First-principles data

r2SCAN gives monoclinic Pr<sub>2</sub>YPt<sub>2</sub> in C2/m a volume per atom of 26.7 Å³/atom.

r2SCAN gives CuAlTe2 in Cmmm a volume per atom of 28.9 Å³/atom.

PBEsol predicts that NdNi2As2 in Pnma has a volume per atom of 16.8 Å³/atom. In the lab, NdNi2As2 (P4/nmm) shows a volume of 16.15 Å³/atom (diffraction).

r2SCAN+rVV10 gives orthorhombic La<sub>5</sub>Ni<sub>2</sub>Ir<sub>3</sub> in Immm a volume per atom of 24.0 Å³/atom.

PBE predicts that hexagonal LiGaGe in P6<sub>3</sub>mc has a volume per atom of 17.7 Å³/atom. Experiment gives LiGaGe (P63mc) a volume of 17.07 Å³/atom (diffraction).

r2SCAN gives monoclinic CoP<sub>2</sub> in P2<sub>1</sub>/c a volume per atom of 12.9 Å³/atom.

r2SCAN gives orthorhombic SrCaZnF<sub>6</sub> in Cmc2<sub>1</sub> a volume per atom of 13.7 Å³/atom.

r2SCAN+rVV10 predicts that monoclinic TlSnF<sub>7</sub> in P2<sub>1</sub> has a volume per atom of 13.8 Å³/atom.

r2SCAN predicts that orthorhombic Y<sub>2</sub>MgNiCd in Cmcm has a volume per atom of 23.2 Å³/atom.

r2SCAN+rVV10 gives Ba2WS4Cl2 in C2 a volume per atom of 30.6 Å³/atom.

r2SCAN+rVV10 predicts that ThCr2Si2-type BaPd<sub>2</sub>As<sub>2</sub> has a volume per atom of 20.9 Å³/atom.

vdW-DF3-opt2 gives triclinic As<sub>4</sub>XeKrO<sub>6</sub> in P1 a volume per atom of 22.9 Å³/atom.

r2SCAN+rVV10 gives orthorhombic SrZrPt<sub>2</sub> in Pmmn (spin-restricted) a volume per atom of 22.4 Å³/atom.

r2SCAN+rVV10 gives rhombohedral Sc<sub>2</sub>Po<sub>3</sub> in R-3m a volume per atom of 32.3 Å³/atom.

r2SCAN predicts that orthorhombic Ba<sub>2</sub>PdAu in Amm2 has a volume per atom of 32.2 Å³/atom.

r2SCAN+rVV10 predicts that BaUO4 in P21/c has a volume per atom of 16.3 Å³/atom.

r2SCAN gives calcite-type GaBO<sub>3</sub> a volume per atom of 8.6 Å³/atom. Experiment gives it a volume of 8.53 Å³/atom (100 K, diffraction).

r2SCAN predicts that ε-HfH2 in I4/mmm has a volume per atom of 8.6 Å³/atom. In the lab, it shows a volume of 8.77 Å³/atom (diffraction).

r2SCAN+rVV10 predicts that CsPb2Cl5 in Cmmm has a volume per atom of 33.5 Å³/atom. Experiment gives CsPb2Cl5 (I4/mcm) a volume of 30.19 Å³/atom (223 K, diffraction).

r2SCAN+rVV10 predicts that monoclinic Rb<sub>3</sub>LuBr<sub>6</sub> in P2<sub>1</sub>/c has a volume per atom of 37.2 Å³/atom.

r2SCAN gives NiGaSb in R-3m a volume per atom of 19.5 Å³/atom.

r2SCAN predicts that B2 LaZn has a volume per atom of 26.4 Å³/atom. Experimentally, it has a volume of 26.37 Å³/atom (diffraction).

r2SCAN gives ErThRh2Ga4 in Amm2 a volume per atom of 18.4 Å³/atom.

r2SCAN predicts that cubic ScNi<sub>2</sub>In in Fm-3m has a volume per atom of 15.1 Å³/atom.